tungsten disulfide (WS2) (P6_3/mmc), two-dimensional (2D) nanosheet, 2 monolayers | HSEsol | conduction band minimum below the vacuum level: 3.8 eV; vs experimental value: WS2 (R3m): electron affinity = 3.62 eV (film, 1 layer, inverse photoemission with UPS)